Compound, Symmetry, System, Functional, Remark, Result, experiment
ScVSi2, Pmn21, "neutral V-on-Si antisite (next to 4 Sc, 2 Si and 3 V), 32-atom cell, from the pure elements", PBE, -, formation enthalpy 2.0 eV, -
Li₂CdPb, Fm-3m, "Hg-on-Cd substitution, 1 in 8", SevenNet-l3i5 (machine-learned potential), -, substitution energy -0.1 eV, -
GaTeCl, Pnnm, "nanosheet, 1 layer", r2SCAN+D3(BJ)-ATM, -, electron affinity 4.1 eV, -
Al2AsP, P3m1, "neutral Al-on-P antisite (site 1 of 2), 32-atom cell", HSE06, doubtful, theoretical widest band gap in the vicinity of the Fermi level 0.556 eV; net spin magnetisation per cell 0.500 μB; largest atomic spin magnetic moment 0.054 μB, -
L12 Mg₃In, Pm-3m, "neutral In self-interstitial, 32-atom cell", PBEsol, -, largest host-atom relaxation distance 0.435 Å, -
W2Mo5, C2/m, "Ta substituting for Mo (site 3 of 3), 1 in 20", PET-OMat-S (machine-learned potential), -, substitution energy -0.5 eV, -
Pb₂CGe(10-10) surface, P6₃mc, 7.1 Å film, PBE, -, avg. NN distance rNN 2.439 Å; separation of the film's two opposite outermost atomic planes 6.090 Å; shortest interatomic distance 2.193 Å, -
t-HfO₂(1 0 0) surface, -, 19.5 Å film, LDA, -, E_vac − E_VBM 5.8 eV, -
rock-salt ZrC, Fm-3m, -, PBE, -, a 4.710 Å, "a = 4.696 Å (polycrystal, 97.3% dense, XRD with Si internal standard)"
Pt₃CuAl₄, R3, "Sn-on-Al substitution (next to 1 Cu and 6 Pt), 6.25% Sn", PBE, -, mean density of states in a window of roughly ±0.4 eV centred on EF 0.245 states/eV per atom, -
W(1 1 0) surface, -, 11.2 Å film, PBEsol, -, avg. NN distance rNN 2.681 Å; separation of the film's two opposite outermost atomic planes 8.783 Å; shortest interatomic distance 2.669 Å, -
AgAl₆, C2/m, "neutral Ag-on-Al antisite defect (next to 2 Ag and 10 Al), 28-atom cell, Al-rich", PBE, doubtful: it includes the strain energy of another functional's geometry, formation enthalpy -0.1 eV, -